DFT results

With r²SCAN+SOC, we obtain for a neutral B interstitial in Ca6InO8 [Fm-3m] (30-atom cell) (remark: doubtful: the average over energy may be far from the value at the Fermi level itself, and can even change the other way) a density of electronic states g(E) within roughly 0.4 eV on either side of the Fermi level of 0.086 states/eV per atom.

Calculations on MgNi4P2 [P42/mnm] with r²SCAN+SOC yield a density of electronic states g(E) within roughly 0.4 eV on either side of the Fermi level of 0.512 states/eV per atom.

With HSE06 hybrid DFT, we obtain for Ni incorporated on the Al sublattice (NiAl) (site 2 of 7) in Hf₅Al₁₁ [P4mm] (1 out of 22) a density of electronic states g(E) within roughly 0.4 eV on either side of the Fermi level of 0.299 states/eV per atom.

Calculations on a neutral C vacancy in NbAlC [P4/nmm] (48-atom cell) with DFT (PBEsol) yield a density of electronic states g(E) within roughly 0.4 eV on either side of the Fermi level of 0.424 states/eV per atom.

Calculations on a neutral Ir antisite on the Sc site (IrSc) (14-fold site) in Sc₃Ir₂Cu [P4/mmm] (calculated in a cell of 24 atoms) with r²SCAN+SOC yield a density of electronic states g(E) within roughly 0.4 eV on either side of the Fermi level of 0.446 states/eV per atom.

Calculations on a neutral vacancy on the Au sublattice (VAu) in Nb₂Ru₂Au [P4/mbm] (calculated in a cell of 30 atoms) with DFT (PBEsol) yield a density of electronic states g(E) within roughly 0.4 eV on either side of the Fermi level of 0.697 states/eV per atom.

With r²SCAN+SOC, we obtain for Nb₈Ge [Fmmm] a density of electronic states g(E) within roughly 0.4 eV on either side of the Fermi level of 0.948 states/eV per atom.

With BEEF-vdW, we obtain for LaFe4Cu3O12 [Im-3] a density of electronic states g(E) within roughly 0.4 eV on either side of the Fermi level of 0.526 states/eV per atom, a spin polarization around the Fermi energy of -31.65 % and a highest spin moment of any atom of 2.731 μ_B. In the lab, LaFe4Cu3O12 (Im-3) shows an ordered moment of 4 μB (for Fe, 50 K, neutron powder diffraction).

With DFT (PBEsol), we obtain for a neutral vacancy on the Se sublattice (VSe) (site 1 of 3) in Sc₆BSe₅ [C2/m] (calculated in a cell of 36 atoms) a density of electronic states g(E) within roughly 0.4 eV on either side of the Fermi level of 0.442 states/eV per atom.

With optB88-vdW, we obtain for Fe4CoNiSn6 [Immm] a density of electronic states g(E) within roughly 0.4 eV on either side of the Fermi level of 0.774 states/eV per atom, a spin polarization around the Fermi energy of -31.64 % and a highest spin moment of any atom of 1.391 μ_B.

Calculations on Ag₆TeO₈ [R3̄] with r2SCAN meta-GGA yield a density of electronic states g(E) within roughly 0.4 eV on either side of the Fermi level of 0.365 states/eV per atom.

With TM, we obtain for Fe incorporated on the Ir sublattice (FeIr) (site 2 of 2) in RuIr₃ [I4/mmm] (1 out of 24) a density of electronic states g(E) within roughly 0.4 eV on either side of the Fermi level of 0.908 states/eV per atom, a spin polarization around the Fermi energy of -0.50 % and a highest spin moment of any atom of 2.665 μ_B.

With r2SCAN meta-GGA, we obtain for Mn incorporated on the vanadium sublattice (Mn_V) (6-fold site) in Ta₄V₉ [R3̄m] (1 out of 36) a density of electronic states g(E) within roughly 0.4 eV on either side of the Fermi level of 1.058 states/eV per atom.

With HSEsol, we obtain for Sn incorporated on the Al sublattice (SnAl) (site 2 of 3) in La₂Au₃GaAl₄ [P4̄m2] (doped with 25% tin) a density of electronic states g(E) within roughly 0.4 eV on either side of the Fermi level of 0.279 states/eV per atom.

With DFT (PBEsol), we obtain for Ag₄Zn [C2/m] a density of electronic states g(E) within roughly 0.4 eV on either side of the Fermi level of 0.260 states/eV per atom.

With MS1, we obtain for Mo a density of electronic states g(E) within roughly 0.4 eV on either side of the Fermi level of 0.624 states/eV per atom.

Calculations on Mg₂VO₄ [Fd3̄m] with vdW-DF2 yield a density of electronic states g(E) within roughly 0.4 eV on either side of the Fermi level of 0.366 states/eV per atom, a spin polarization around the Fermi energy of 99.99 % and a highest spin moment of any atom of 0.956 μ_B.

Calculations on Ti substituting for Hf (site 1 of 2) in Hf4TaSe10 [P-1] (1 in 8) with r²SCAN+D3(BJ) yield a density of electronic states g(E) within roughly 0.4 eV on either side of the Fermi level of 0.305 states/eV per atom.

With r2SCAN meta-GGA, we obtain for Cd incorporated on the Ir sublattice (CdIr) in pyrite-type IrO₂ (doped with 12.5% cadmium) a density of electronic states g(E) within roughly 0.4 eV on either side of the Fermi level of 0.591 states/eV per atom.

With HSE06 hybrid DFT, we obtain for Ca4Rh4SnSi2GeN4 [Pm] a density of electronic states g(E) within roughly 0.4 eV on either side of the Fermi level of 0.145 states/eV per atom and an E_mix (ref. Ca₂Rh₂SiGeN₂ and Ca₂Rh₂SnSiN₂, both P21/m) of 3.824 meV/atom.

With DFT (PBEsol), we obtain for Ta4RhGa [I422] a density of electronic states g(E) within roughly 0.4 eV on either side of the Fermi level of 0.872 states/eV per atom.

With HISS, we obtain for a neutral Y self-interstitial (Yᵢ) in SrCa₂YPt [P4/mmm] (calculated in a cell of 30 atoms) (remark: doubtful: the cell, or its vacuum, may be too small for this result) a density of electronic states g(E) within roughly 0.4 eV on either side of the Fermi level of 0.794 states/eV per atom.

With HISS, we obtain for a neutral Ta antisite on the Nb site (TaNb) (site 1 of 2) in TiTa₃Nb₂C₃ [P3m1] (calculated in a cell of 36 atoms) a density of electronic states g(E) within roughly 0.4 eV on either side of the Fermi level of 0.290 states/eV per atom.

With HSE06 hybrid DFT, we obtain for a neutral Sn vacancy in PtPdSn4 [P4/mmm] (24-atom cell) a density of electronic states g(E) within roughly 0.4 eV on either side of the Fermi level of 0.336 states/eV per atom.

With optB88-vdW, we obtain for Nb₂Mo₃S₇Se₃ [Cm] a density of electronic states g(E) within roughly 0.4 eV on either side of the Fermi level of 0.276 states/eV per atom.

With SOGGA11, we obtain for Zr5Se4 [I4/m] a density of electronic states g(E) within roughly 0.4 eV on either side of the Fermi level of 0.667 states/eV per atom.

Calculations on Li substituting for Cu in SrNiCuGa [R3m] (1 in 8) with DFT (PBEsol) yield a density of electronic states g(E) within roughly 0.4 eV on either side of the Fermi level of 0.558 states/eV per atom.

Calculations on a neutral Au vacancy in MgScAu2 [P63/mmc] (32-atom cell) with r2SCAN meta-GGA yield a density of electronic states g(E) within roughly 0.4 eV on either side of the Fermi level of 0.545 states/eV per atom.

With r²SCAN+rVV10, we obtain for Ga substituting for Mg in Mg2In3MnS8 [R-3m] (1 in 4) a density of electronic states g(E) within roughly 0.4 eV on either side of the Fermi level of 0.127 states/eV per atom, a spin polarization around the Fermi energy of 99.93 %, a net μ_spin per cell of 9 μ_B and a highest spin moment of any atom of 4.354 μ_B.

Calculations on SnSi7C2 [Cm] with optB88-vdW yield a density of electronic states g(E) within roughly 0.4 eV on either side of the Fermi level of 0.042 states/eV per atom.

Calculations on Ta8Nb [I4/mmm] with mBEEF yield a density of electronic states g(E) within roughly 0.4 eV on either side of the Fermi level of 1.354 states/eV per atom.

Calculations on Mg₂TiIn₃S₈ [R3̄m] with WC yield a density of electronic states g(E) within roughly 0.4 eV on either side of the Fermi level of 0.263 states/eV per atom, a spin polarization around the Fermi energy of 73.39 % and a highest spin moment of any atom of 0.729 μ_B.